Computed values

## Sr2AuAl (R3m)
vdW-DF2 results
mean atomic volume: 37.1 Å^3/atom

## CuAgZnIn (F-43m)
r2SCAN+SOC results
mean atomic volume: 16.1 Å^3/atom

## ordered Sn0.8Ge0.2Te (I4)
hybrid DFT (HSE06) results
mean atomic volume: 31.4 Å^3/atom

## CsIrTe2 (P-3m1)
r2SCAN+D3(BJ)-ATM results
mean atomic volume: 30.8 Å^3/atom

## ordered Sr0.5Ca0.5S (P4/mmm)
DFT (r2SCAN) results
mean atomic volume: 25.5 Å^3/atom

## Y3RhIn2Al3 (P-62m)
DFT (LDA) results
mean atomic volume: 20.6 Å^3/atom

## Cu2HgGeTe2SSe (Cm), +2.4% uniaxial strain along [001]
DFT (PBEsol) results
mean atomic volume: 24.6 Å^3/atom

## InTeI (P-1)
DFT (LDA) results
mean atomic volume: 36.7 Å^3/atom
experiment: InTeI (P21/c): volume = 38.96 Å³/atom (diffraction)

## In3Al2P2Sb3 (R3m)
PET-MAD-S 1.6 (machine-learned potential) results
mean atomic volume: 28.7 Å^3/atom

## SrCaNI (P-6m2)
PBEsol+D3(BJ) results
mean atomic volume: 23.1 Å^3/atom

## L12 TiCo3 (Pm-3m), +2.4% biaxial strain in the (110) plane
MS-B86bl results
remark: doubtful
mean atomic volume: 11.9 Å^3/atom
experiment: unstrained TiCo3 (Pm-3m): volume = 11.80 Å³/atom (diffraction)

## SrMg2H6 (P4/mmm), at 12 GPa
N12 results
mean atomic volume: 10.1 Å^3/atom

## ordered Ba1.5Sr0.5SiS4 (C2)
hybrid DFT (HSE06) results
mean atomic volume: 27.8 Å^3/atom

## RuIr (P-6m2)
DFT (PBEsol) results
mean atomic volume: 13.7 Å^3/atom

## barium platinate (P6_3mc)
SevenNet-0+D3(BJ) (machine-learned potential) results
mean atomic volume: 15.6 Å^3/atom

## CsClF (I4/mmm)
SG4 results
mean atomic volume: 28.7 Å^3/atom

## AgTlGeF6 (P312), -3% biaxial strain in the (0001) plane
DFT (r2SCAN) results
mean atomic volume: 17.7 Å^3/atom

## ordered NaBeAs0.25P0.75 (I4mm), at 6 GPa
DFT (r2SCAN) results
mean atomic volume: 14.7 Å^3/atom

## TiNb3C2P2 (P3m1)
PET-MAD-S 1.6 (machine-learned potential) results
mean atomic volume: 13.4 Å^3/atom

## hcp calcium
PET-OMAD-S (machine-learned potential) results
mean atomic volume: 40.6 Å^3/atom
experiment: Ca (Fm-3m): volume = 43.93 Å³/atom (298 K, diffraction)

## Na3TeO4Cl (P-43m)
DFT (PBEsol) results
mean atomic volume: 17.7 Å^3/atom

## LiCdIrH6 (F-43m)
BLYP+D3(BJ)+SOC results
mean atomic volume: 8.4 Å^3/atom

## ordered NaZnP0.5As0.5 (P-6m2)
DFT (PBEsol) results
mean atomic volume: 20.6 Å^3/atom

## SrPtNi (Imma)
MACE-MPA-0 (machine-learned potential) results
mean atomic volume: 18.7 Å^3/atom

## SrPb2Se3 (P-3m1)
DFT (PBEsol) results
mean atomic volume: 29.1 Å^3/atom

## pyrite-type platinum dibismuthide (Pa-3)
DFT (LDA) results
mean atomic volume: 24.6 Å^3/atom
experiment: volume = 25.08 Å³/atom (diffraction)

## IrNiCu (I4mm), at 10 GPa
hybrid DFT (HSE06) results
mean atomic volume: 11.8 Å^3/atom

## Mg2La2Pd (I4/mmm), +3% biaxial strain in the (001) plane
vdW-DF-C09 results
mean atomic volume: 26.8 Å^3/atom

## Nb2Pd3 (Immm), +3% uniaxial strain along [010]
DFT (r2SCAN) results
mean atomic volume: 16.0 Å^3/atom

## In7P2As3Sb2 (R3m), -0.75% uniaxial strain along [1-100]
hybrid DFT (HSE06) results
mean atomic volume: 29.3 Å^3/atom

## InAlBP3 (Pmn2_1)
PET-OMAD-S (machine-learned potential) results
mean atomic volume: 18.4 Å^3/atom

## HP1-silicon disulfide, at 4 GPa
PET-OMAD-S+D3(BJ) (machine-learned potential) results
mean atomic volume: 18.4 Å^3/atom
experiment: SiS2 (I-42d) at ambient pressure: volume = 21.34 Å³/atom (diffraction)